When SrInAl2Sb (space group P3m1, #156) is calculated with PET-OMAD-S (machine-learned potential) (remark: without LO-TO splitting), the highest zone-center phonon is 276 cm⁻¹. We ran PET-MAD-S 1.6 (machine-learned potential) on Ga4AlN5 (space group I-4) (remark: without LO-TO splitting) and found that its highest zone-center phonon is 709 cm⁻¹. When HfTiGeSi3 (space group C2, #5) is calculated with PET-OMat-S (machine-learned potential) (remark: without LO-TO splitting), the highest zone-center phonon is 359 cm⁻¹. When FePt2Ni (space group Pmmm, #47) is calculated with EAM (force field) (remark: without LO-TO splitting), the highest zone-center phonon is 240 cm⁻¹. When WMoNi4 (space group C2/m, #12) is calculated with PET-OMat-S (machine-learned potential) (remark: without LO-TO splitting), the highest zone-center phonon is 270 cm⁻¹. We ran PET-OMat-S (machine-learned potential) on AuCuSb (space group Pmm2, #25) (remark: without LO-TO splitting) and found that its highest zone-center phonon is 161 cm⁻¹. We ran SevenNet-l3i5+D3(BJ) (machine-learned potential) on InBiPCl (space group R3m, #160) (remark: without LO-TO splitting) and found that its highest zone-center phonon is 241 cm⁻¹. When Hg2In (space group I4/mmm) is calculated with DFT-PBEsol (remark: without LO-TO splitting), the highest zone-center phonon is 77 cm⁻¹. We ran DFT-PBEsol on TaVN2 (space group P-6m2, #187) (remark: without LO-TO splitting) and found that its highest zone-center phonon is 656 cm⁻¹. When LaCeO2Te (space group I4mm, #107) is calculated with MACE-MPA-0 (machine-learned potential) (remark: without LO-TO splitting), the highest zone-center phonon is 378 cm⁻¹. When IrPtSi2 (space group Pmc2_1, #26) is calculated with PET-OMAD-S (machine-learned potential) (remark: without LO-TO splitting), the highest zone-center phonon is 438 cm⁻¹. When CdCrSe2 (space group R3m, #160) is calculated with PET-OMat-S (machine-learned potential) (remark: without LO-TO splitting), the highest zone-center phonon is 214 cm⁻¹. When LiCaMg2 (space group P4/mmm, #123) is calculated with PET-MAD-S 1.6 (machine-learned potential) (remark: without LO-TO splitting), the highest zone-center phonon is 307 cm⁻¹. We ran PET-OMAD-S+D3(BJ) (machine-learned potential) on a sheet of Bi2Te2S (space group R-3m) (2 layers) (remark: without LO-TO splitting) and found that its highest zone-center phonon is 260 cm⁻¹. We ran MACE-MPA-0 (machine-learned potential) on TaMoC2 (space group P-6m2) (remark: without LO-TO splitting) and found that its highest zone-center phonon is 587 cm⁻¹. When In2Ga2AlAs5 (space group Cm, #8) is calculated with PET-OMat-S (machine-learned potential) (remark: without LO-TO splitting), the highest zone-center phonon is 336 cm⁻¹. We ran PET-MAD-S 1.6 (machine-learned potential) on TiSnS4 (space group Imma, #74) (remark: without LO-TO splitting) and found that its highest zone-center phonon is 365 cm⁻¹. We ran SevenNet-l3i5 (machine-learned potential) on Mg2CdZnO4 (space group P3m1, #156) (remark: without LO-TO splitting) and found that its highest zone-center phonon is 580 cm⁻¹. We ran MACE-MPA-0 (machine-learned potential) on ScCdInO4 (space group R3m, #160) (remark: without LO-TO splitting) and found that its highest zone-center phonon is 540 cm⁻¹. When MgSiO3 (space group C2/m) is calculated with DFT-PBEsol (remark: without LO-TO splitting), the highest zone-center phonon is 992 cm⁻¹. In the lab, MgSiO3 (R-3) shows a highest zone-centre phonon of 802 cm⁻¹ (powder, 293 K, Raman spectroscopy). We ran DFT-PBEsol on W2GeSi3 (space group Amm2, #38) (remark: without LO-TO splitting) and found that its highest zone-center phonon is 421 cm⁻¹. We ran DFT (LDA) on NiCuAl2 (space group P4/mmm, #123) (remark: without LO-TO splitting) and found that its highest zone-center phonon is 371 cm⁻¹. We ran DFT (LDA) on AgAuSSe (space group R3m) (remark: without LO-TO splitting) and found that its highest zone-center phonon is 287 cm⁻¹. When Pt2NiCuAl5 (space group P3m1, #156) is calculated with MACE-MPA-0 (machine-learned potential) (remark: without LO-TO splitting), the highest zone-center phonon is 293 cm⁻¹. When PbCdI4 (space group P2/m, #10) is calculated with PBE+D3(BJ) (remark: without LO-TO splitting), the highest zone-center phonon is 124 cm⁻¹. We ran SevenNet-0 (machine-learned potential) on La2YLuO6 (space group P3m1, #156) (remark: without LO-TO splitting) and found that its highest zone-center phonon is 552 cm⁻¹. When InGa4As3Sb2 (space group Imm2, #44) is calculated with PET-OMat-S (machine-learned potential) (remark: without LO-TO splitting), the highest zone-center phonon is 240 cm⁻¹. When TiSnSe4 (space group Imma, #74) is calculated with DFT-PBE (remark: without LO-TO splitting), the highest zone-center phonon is 275 cm⁻¹. We ran PET-OMat-S (machine-learned potential) on RuCoNiAl (space group F-43m, #216) (remark: without LO-TO splitting) and found that its highest zone-center phonon is 330 cm⁻¹. We ran DFT-PBEsol on Ga5PAs4 (space group R3m, #160) (remark: without LO-TO splitting) and found that its highest zone-center phonon is 357 cm⁻¹. We ran MACE-MPA-0+D3(BJ) (machine-learned potential) on YNbO4 (space group P2/c, #13) (remark: without LO-TO splitting) and found that its highest zone-center phonon is 765 cm⁻¹. Experiment gives YNbO4 (M fergusonite (monoclinic), C2/c) a highest zone-centre phonon of 815 cm⁻¹ (powder, Raman-active modes only, Raman spectroscopy). We ran DFT-PBE on PtCuAl3 (space group P3m1, #156) (remark: without LO-TO splitting) and found that its highest zone-center phonon is 360 cm⁻¹.